## (10-11)-oriented LiFe6Ge4 surface in #166, slab thickness = 8.4 Å
PBEsol results
remark: not the ground state
surface energy σ: 1.83 J/m2

## Sn2S3Te in P3m1, Se substituting for Te, 1 in 4
vdW-DF results
density of states N(E) averaged over approximately EF ± 0.4 eV: 0.202 states/eV per atom

## rutile GeO2 in P42/mnm, (100) surface, 8.9 Å film
PBE+D3 results
remark: doubtful: it includes the strain energy of another functional's geometry
surface energy σ: 1.09 J/m2

## Ag3InBi2O6 in #12
MACE-MPA-0 (machine-learned potential) results
E_form: -0.99 eV atom⁻¹

## orthorhombic tridymite (silica) in #20
PBE results
E_form: -2.80 eV atom⁻¹
experiment: SiO2 (alpha, P3121): formation enthalpy -910.94 kJ/mol (298 K)

## BiSbTe3 in C2/m, I substituting for Te (next to 3 Sb), 1 in 18
PBE+D3(BJ) results
lattice parameter a: 7.638 Å
cell parameter along the b axis: 4.345 Å
lattice parameter c: 19.91 Å
average distance from the dopant site to its 3 nearest neighbors: 3.221 Å
atomic volume change ΔΩ/Ω0: 1.103 %

## MgPb in Pmma, (100) surface, 10.7 Å film
r2SCAN+rVV10 results
remark: doubtful: it includes the strain energy of another functional's geometry
surface energy σ: 0.49 J/m2

## AuCu2Sn in Ama2, (100) surface, 8.7 Å film
PBEsol results
surface energy σ: 0.98 J/m2

## (100)-oriented Hf3CN2 surface in #12, slab thickness = 9.7 Å
PBE results
surface energy σ: 3.40 J/m2

## (110)-oriented zircon-type ZrSiO4 surface, slab thickness = 9.4 Å
r²SCAN results
ionization potential: 8.14 eV

## Ru2GeSi in P21
PBEsol results
theoretical band-gap energy: 0.15 eV
experiment: RuSi0.5Ge0.5 (alloy, P213): band gap 0.2 eV (electrical transport)

## rhombohedral molybdenum disulfide
HSE06@PBE results
theoretical smallest direct gap: 2.192 eV